RuTi3 (Fm-3m, #225)
functional: rVV10
remark: doubtful
enthalpy of formation: -0.3 eV per atom

LaCoAl5 (P4/mmm), at 3 GPa
functional: HSE06
mean atomic volume: 18 Å³/atom

CdZnHgSe3 (Cc, #9), +2% uniaxial strain along [010]
functional: TPSSh
calculated minimum direct band gap: 0.892 eV

Hf2ZrInC (P4/mmm)
functional: LDA
mean atomic volume: 18 Å³/atom

stannite HgCu2GeS4, -0.75% uniaxial strain along [110]
functional: PBE0
calculated energy gap: 1.9 eV
expt.: unstrained HgCu2GeS4 (high-temperature orthorhombic, Pmn21): band gap = 1.6 eV

ZnIr2Zr (P4/mmm, #123)
functional: PET-OMat-S (machine-learned potential)
remark: without LO-TO splitting
highest optical phonon frequency at Γ: 209 cm⁻¹

HgLiBr3 (C2/m, #12)
functional: r²SCAN+D3(BJ)
remark: without LO-TO splitting
highest optical phonon frequency at Γ: 281 cm⁻¹

BeCsP (P4/nmm, #129)
functional: HSE06
calculated energy gap: 1.1 eV

RuSbAs (P2_1/c, #14)
functional: optB88-vdW
calculated energy gap: 0.0 eV

copper(II) selenite (P-1, #2), at 4 GPa
functional: PBEsol+SOC
remark: not the ground state
maximum local spin moment: 0.574 Bohr magnetons
magnitude of the largest atomic orbital magnetic moment: 0.060 Bohr magnetons
expt.: CuSeO3 (monoclinic, P21/c) at ambient pressure: ordered moment = 0.73 μB (for Cu, 1.5 K, neutron diffraction)

hcp aluminum, +1.6% uniaxial strain along [0001]
functional: PBEsol
density of electronic states g(E) within roughly 0.2 eV on either side of the Fermi level: 0.412 states/eV per atom
mean carrier speed at the Fermi energy: 15.13 10⁵ m/s
longitudinal stress in uniaxial tension (+) or compression (−): 1.054 GPa

Ni3LaSi (P4mm, #99), on the lattice of LaPd3Si
functional: PBEsol
density of electronic states g(E) within roughly 0.2 eV on either side of the Fermi level: 0.857 states/eV per atom
isotropically averaged Drude plasma energy: 3.394 eV
unscreened plasma energy in the basal plane: 3.054 eV
intraband plasma frequency ωp (E ∥ c): 3.989 eV
orientation-averaged ρλ product: 14.93 10⁻¹⁶ Ω m²
resistivity–mean free path product in the basal plane: 16.97 10⁻¹⁶ Ω m²

AlGa2Co3 (P4/mmm, #123)
functional: HSE06
elastic tensor component C33: 341.8 GPa
elastic tensor component C44: 135.4 GPa
Poisson's ratio from the Hill-averaged bulk and shear moduli: 0.253
longitudinal acoustic velocity (polycrystalline average): 6.615 km/s
aggregate shear-wave velocity VS: 3.805 km/s
elastic Debye temperature θD: 560.3 K

CsAgSe (P4/nmm)
functional: HSE06
enthalpy of formation: -0.8 eV per atom

Ta2Ni4Al3Ge3 (I4/mmm)
functional: SCAN+rVV10
calculated energy gap: 0.0 eV

InAu5 (P-62m, #189)
functional: PET-MAD-S 1.6 (machine-learned potential)
elastic tensor component C44: 19.64 GPa
Poisson's ratio from the Hill-averaged bulk and shear moduli: 0.417
longitudinal acoustic velocity (polycrystalline average): 2.836 km/s
aggregate shear-wave velocity VS: 1.071 km/s
elastic Debye temperature θD: 137.1 K

yttrium dialuminide (P6/mmm, #191), +1% biaxial strain in the (0001) plane
functional: MS-B86bl
mean atomic volume: 21 Å³/atom

Zr2InN (P63/mmc), +1.5% biaxial strain in the (0001) plane
functional: PBEsol
remark: without LO-TO splitting
highest optical phonon frequency at Γ: 511 cm⁻¹

RuTaZr (I4mm, #107)
functional: r²SCAN
lattice constant a: 3.202 Å
c lattice constant: 10.35 Å
ρ_calc: 11.68 g/cc
mean distance to the closest neighbouring atom: 2.766 Å

IrRh2V (Ama2, #40)
functional: PET-OMat-S (machine-learned potential)
mean atomic volume: 14 Å³/atom

Rb2SCl4IBr (I4mm, #107)
functional: LDA
remark: doubtful: it relaxed to a cell whose proportions differ from the given one's by over 8%
mean atomic volume: 27 Å³/atom

Sn2Si2CGe3 (Amm2, #38), at 2 GPa
functional: HSE06
mean atomic volume: 21 Å³/atom

Y4Se3SCl4 (Fmm2), +2.25% shear strain between [100] and [001]
functional: r²SCAN+D3(BJ)
calculated minimum direct band gap: 2.871 eV

cadmium silicon phosphide chalcopyrite
functional: PET-OMat-S (machine-learned potential)
κl,avg (300 K): 11.55 W m-1 K-1
κL perpendicular to c at 300 K: 11.88 W m-1 K-1
c-axis κ_lat at 300 K: 10.88 W m-1 K-1
average κL at 300 K (isotopically pure): 11.88 W m-1 K-1
expt.: thermal conductivity = 13.6 W/(m K) (chalcopyrite, single crystal)

lithium indium telluride (P3m1, #156)
functional: PET-OMat-S (machine-learned potential)
enthalpy of formation: -0.5 eV per atom

B4AsSb3 (I-42m, #121)
functional: PBEsol
remark: without LO-TO splitting
highest optical phonon frequency at Γ: 652 cm⁻¹

AlB2-type niobium diboride, +2.4% shear strain between [11-20] and [0001]
functional: MACE-MPA-0 (machine-learned potential)
strain energy per atom: 4.299 meV/atom
shear stress: 6.012 GPa

Ti2CuGe (P4/mmm), -0.5% biaxial strain in the (001) plane
functional: HSEsol
density of electronic states g(E) within roughly 0.2 eV on either side of the Fermi level: 0.672 states/eV per atom
mean carrier speed at the Fermi energy: 3.455 10⁵ m/s
strain energy per atom: 0.438 meV/atom
mean in-plane normal stress in the tension-positive convention: -0.925 GPa

Al3Ga3Te2SeS3 (P31m, #157)
functional: LDA
enthalpy of formation: -0.7 eV per atom

Ti2VSiC4 (P3m1, #156)
functional: PET-OMat-S (machine-learned potential)
min. optical phonon freq. at Γ (imag. as negative): 108.2 cm⁻¹

LiNbO3-type magnesium metasilicate
functional: rMS-RPBEl
calculated minimum direct band gap: 5.721 eV
expt.: MgSiO3 (enstatite, Pbca): band gap = 8.8 eV (300 K, normal-incidence specular reflectance)

lithium tetraselenophosphate (Pmn2_1, #31), at 1.5 GPa
functional: PBEsol
mean atomic volume: 21 Å³/atom